## strontium lutetium oxide (SrLu2O4) (Cmcm, No. 63)
r2SCAN results
bulk modulus B: 139 GPa

## V2Zr2C3 (C2/m, No. 12), point defect Co_i
r2SCAN results
E_bind (single Co interstitial): -2.44 eV
volume change on inserting one Co atom: 11.2 Å^3
change in total magnetization of the cell upon insertion of one Co atom: 1.32 μB

## Mn2Ga2S5 (P-3m1)
r2SCAN+U+rVV10 results
volume per atom: 20 Å^3/atom

## Zn2Mg6Ca (P4/mmm, No. 123)
r2SCAN results
net spin moment: 0.0 μB per atom

## tantalum(V) nitride (Ta3N5) (Cmcm, No. 63)
r2SCANh results
volume per atom: 13 Å^3/atom
lab value: volume = 12.82 Å³/atom (diffraction)

## LaKTe2 (R-3m, No. 166)
r2SCAN+rVV10 results
bulk modulus B: 29 GPa

## Ga8PdGe3Br32 (C2/m, No. 12)
HSE06+D3 results
remark: the magnetic order is undecided
largest atom-resolved magnetic moment: 1.20 μB
magnetic polarization J: 0.02 T

## Rh16TaW7O48 (Fmmm)
r2SCAN results
enthalpy of formation: -1.6 eV/atom

## Mn2GeC (P63/mmc, No. 194), face: (0 0 1)
r2SCAN+rVV10 results
minimum surface energy among terminations of the (001) plane: 1.76 J m⁻²
Φ_(001) (most stable termination): 5.29 eV

## alpha-barium pentafluoroaluminate, (001) surface
r2SCAN results
surface energy σ: 0.4 J m⁻²

## orthorhombic strontium uranate
r2SCAN results
enthalpy of formation: -3.4 eV/atom
lab value: formation enthalpy = -1990.8 kJ/mol (β, 298 K)

## In15Sc16SbS48 (P1, No. 1)
HSE06+D3 results
bandgap calculated with spin–orbit coupling (SOC): 2.47 eV
crystallographic density Dx: 3.82 g cm⁻³
energy relative to the most stable decomposition products: 58 meV per atom